Simulation summary

According to r2SCAN+U, O'3-sodium nickel dioxide [C2/m, No. 12] has a largest atom-resolved magnetic moment of 0.99 μB, a net magnetization of 0.00 T and an energetic preference for ferromagnetism over the lowest-lying alternative ordering of -4 meV per magnetic atom. In experiments on it, the ordered moment is 1 μB (monoclinic Jahn-Teller distorted layered structure, powder, for Ni, neutron diffraction).

At the r²SCAN level, SrPtH3 [Pm-3m] shows a bulk modulus K of 103 GPa.

At the HSE level, KSrBe2(BO3)2F [P63/m] shows a theoretical smallest direct band-gap energy Eg,dir of 6.91 eV.

According to r2SCAN+rVV10, the (010) surface of VSe5 [Cmcm] has a surface energy γ of 0.1 J/m^2.

At the r²SCAN level, a (1-11)-oriented surface of Ag3MnNO3F6 [P1, No. 1] shows a surface energy γ of 0.3 J/m^2.

At the r2SCAN+rVV10 level, AlZnMgLiTe4 [I-4, No. 82] shows a formation energy per atom of -0.8 eV/atom.

According to spin-polarised G0W0@r2SCAN (with r2SCAN+U's spin-orbit coupling added), CuSiO3 [Pmma] (start: r²SCAN) has a r2SCAN+G0W0 band gap with SOC of 4.80 eV, a conduction band edge spin splitting (r2SCAN+G0W0 with SOC) of 0.00 eV and a position of the lowest empty d state relative to the CBM from r²SCAN-based G₀W₀ with spin-orbit coupling of 0.00 eV.

At the diffusion Monte Carlo on cohesion (with LDA's fixed nodes, against r2SCAN) level, β-tellurium(VI) oxide shows a DMC correction to the cohesive energy of -0.38 eV/atom.

According to r²SCAN, a (210)-oriented surface of In2RhCo [Fm-3m, No. 225] has a surface energy γ of 1.5 J/m^2.

At the PBEsol+DMFT at 600 K with a fixed double counting, paramagnetic level, TiGa2S4 [P-3m1, No. 164] (double counting: fixed, bands: pbesol, kelvin: 600) shows a theoretical paramagnetic-phase band gap from dynamical mean-field theory of 0.0 eV, a DMFT mass renormalization of 2.15, a DMFT electronic specific heat coefficient per formula unit of 14.5 mJ/(mol K²), a maximum persistent local magnetic moment along one axis in the paramagnetic state (DMFT) of 0.97 μB and a maximum instantaneous local moment along a single axis (DMFT) of 1.79 μB.

According to r²SCAN, Al3CuO6 [Pna2_1, No. 33] has a volumetric mass density of 4.34 g cm⁻³, a formation energy with respect to competing phases of 63 meV atom⁻¹ and an E_coh of 5.75 eV/atom.

According to r²SCAN, a (221)-oriented surface of silver monoiodide [Fm-3m, No. 225] (remark: perhaps lowered by a distortion) has a surface energy γ of 0.1 J/m^2.

At the r²SCAN level, HfGaScMgO6 [R3, No. 146] (no spin) shows a volumetric mass density of 6.25 g cm⁻³ and an E_coh of 6.36 eV/atom.

At the r²SCAN level, TiGe3 [C2/c] shows a largest atom-resolved magnetic moment of 0.24 μB, a net magnetization of 0.00 T, an absolute DOS spin polarization at EF of 0.00 % and an energetic preference for ferromagnetism over the lowest-lying alternative ordering of -5 meV per magnetic atom.

At the r²SCAN level, CrAlSc3N5 [P3m1, No. 156] shows a magnetic moment per atom of 0.0 μ_B/atom.

According to r²SCAN, VTiN2 [C2/c, No. 15] has a formation energy per atom of -1.6 eV/atom.

According to r2SCAN+rVV10, Sb4As2Te3 [P-1, No. 2] has a volumetric mass density of 6.21 g cm⁻³, a formation energy with respect to competing phases of 9 meV atom⁻¹, an E_coh of 2.82 eV/atom and a total density of states (TDOS) at EF of 0.04 per eV per atom.

At the r2SCAN+rVV10 level, PtSi2As4 [C2/m, No. 12] shows a magnetic moment per atom of 0.0 μ_B/atom.

At the HSE level, Zr2WN4 [P63/m] shows a theoretical bandgap energy of 0.5 eV.

According to HSE, charge-disproportionated calcium ferrate(IV) has a largest atom-resolved magnetic moment of 3.86 μB and a net magnetization of 0.88 T. As measured, it has an ordered moment of 3.5 μB (for Fe, the larger of two sites' moments, by neutron diffraction).

At the r²SCAN level, the (20-25) surface of Na2Ti3Cl8 [R-3m] (remark: may be polar) shows a surface energy γ of 0.4 J/m^2.

According to r2SCAN+DMFT at 600 K with a fixed double counting, paramagnetic, RuCoFe2Sc2 [C2/m, No. 12] (double counting: fixed, bands: r2scan, kelvin: 600) has a theoretical paramagnetic-phase band gap from dynamical mean-field theory of 0.0 eV, a maximum persistent local magnetic moment along one axis in the paramagnetic state (DMFT) of 1.10 μB and a maximum instantaneous local moment along a single axis (DMFT) of 2.07 μB.

At the r2SCAN+rVV10 level, Sn3SbAs [C2/m, No. 12] shows a formation energy per atom of 0.0 eV/atom.

According to r²SCAN, Fe2CoCa2N3 [Cmm2, No. 35] has a formation energy per atom of -0.5 eV/atom.

According to r²SCAN, PdAg3YO4 [R3, No. 146] has a V/N of 16 Å3/atom.

According to r2SCANh, MoCuO2 [R-3m, No. 166] has a formation energy per atom of -1.3 eV/atom.

According to r²SCAN, half-Heusler BiMgLi has a volumetric mass density of 5.15 g cm⁻³ and an E_coh of 2.22 eV/atom.

According to r²SCAN, Fe2Pt5Al [Cmmm] has a volumetric mass density of 16.04 g cm⁻³, a formation energy with respect to competing phases of 11 meV atom⁻¹, an E_coh of 5.68 eV/atom and a total density of states (TDOS) at EF of 0.43 per eV per atom.

According to r2SCAN+U, MnLi12O7 [R-3m, No. 166] has a shear modulus μ of 72 GPa and a Young's modulus of elasticity of 173 GPa.

According to HSE, calcite-type aluminium orthoborate has a theoretical bandgap energy of 7.9 eV.

According to r2SCAN+rVV10, LiBaAs [P-6m2] has a shear modulus μ of 26 GPa and a Young's modulus of elasticity of 63 GPa.

According to r²SCAN, Y3Se2S [Immm] has a shear modulus μ of 41 GPa and a Young's modulus of elasticity of 105 GPa.